Simulation summary

Formula, Space group, System, lab value, Method, V/N [Å3/atom]
WC-type ZrSe, P-6m2, -, -, GFN1-xTB (tight binding), 22.3
inverse perovskite InSc3N, -, uniaxial strain ε = +0.5% along [001], unstrained InSc3N (Pm-3m): volume = 17.60 Å³/atom (diffraction), MACE-MPA-0 (machine-learned potential), 18.0